Calculations on wurtzite ZnO with 8.33% Na and 8.33% In on the cation sublattice (0 GPa, Zn40Na4In4O48 quasirandom supercell, single configuration) with r2SCAN+rVV10 (remark: the same calculation in HSE06 missed its lab check) yield a computed VBM–CBM gap (counting any defect levels) of 0.82 eV. Experiment gives Hf3N4 (I-43d) a band gap of 1.8 eV (at an unstated temperature, by x-ray absorption and emission). Calculations on cubic Hf3N4 (I-43d) with RPBE//rev-vdW-DF2 (remark: on a k-mesh that can miss the band edges) yield a computed VBM–CBM gap of 1.09 eV. With r2SCAN+rVV10, we obtain for a 4-layer stack of H-MoTe2 in AbA BaB AbA BaB stacking (anion positions in capital letters, lowest atomic plane first) (remark: not checked against measurements) a computed VBM–CBM gap of 0.98 eV. Calculations on layered hexagonal (held flat) GaN with Ge on 18.8% of the cation sites and compensating vacancies on 6.25% of the cation sites (stress-free, one quasi-random Ga36Ge9N48 cell) with DFT (r2SCAN) (remark: the same calculation in HSE06 missed its lab check) yield a computed VBM–CBM gap (counting any defect levels) of 1.54 eV. With HSE06 on r2SCAN+rVV10 geometries, we obtain for bulk t-BaTiO3 (P4mm) (at -1% biaxial strain in its (001) plane) (remark: not checked against measurements) a computed VBM–CBM gap of 3.37 eV. With DFT (PBEsol), we obtain for wurtzite AlN with 16.7% Ca and 16.7% Sn on the cation sublattice (0 GPa, Al32Ca8Sn8N48 quasirandom supercell, single configuration) (remark: the same calculation in HSE06 missed its lab check) a computed VBM–CBM gap (counting any defect levels) of 0.98 eV. Calculations on wurtzite GaN with 12.5% Zn and 12.5% Ti on the cation sublattice (stress-free, one Ga36Zn6Ti6N48 SQS, homogeneous ferroelectric reversal along the path through the layered-hexagonal nonpolar reference) with HSE06 on r2SCAN+rVV10 geometries yield a computed VBM–CBM gap (at the transition state) of 2.39 eV. With HSE06 on r2SCAN+rVV10 geometries, we obtain for wurtzite AlN with 8.33% Ca and 8.33% Si on the cation sublattice ((0001) thin film under +3% biaxial strain, one quasirandom Al40Ca4Si4N48 supercell) (remark: this method missed its lab check) a computed VBM–CBM gap (counting any defect levels) of 4.11 eV. With HSE06 on r2SCAN+rVV10 geometries, we obtain for antipolar orthorhombic (Pbca) ZrO2 with La on 3.12% of the cation sites and Nb on 3.12% of the cation sites (stress-free, one quasi-random Zr30LaNbO64 cell) (remark: not checked against measurements) a computed VBM–CBM gap (counting any defect levels) of 4.67 eV. With HSE06 on r2SCAN+rVV10 geometries, we obtain for wurtzite Al0.67Sc0.33N with 2.08% Mg and 2.08% Hf on the cation sublattice (0 GPa, Al30Sc16HfMgN48 quasirandom supercell, single configuration) (remark: this method missed its lab check) a computed VBM–CBM gap (counting any defect levels) of 4.61 eV. Calculations on La-substituted m-phase ZrO2 (P21/c) with a La cation fraction of 12.5% and a compensating O-vacancy fraction of 3.12% (0 GPa, Zr28La4O62 quasirandom supercell, single configuration) with HSE06 on r2SCAN+rVV10 geometries (remark: not checked against measurements) yield a computed VBM–CBM gap (counting any defect levels) of 5.11 eV. Calculations on monoclinic (P21/c) HfO2 with Lu on 6.25% of the cation sites and compensating vacancies on 1.56% of the O sites (stress-free, one quasi-random Hf30Lu2O63 cell) with DFT (PBEsol) (remark: not checked against measurements) yield a computed VBM–CBM gap (counting any defect levels) of 3.59 eV.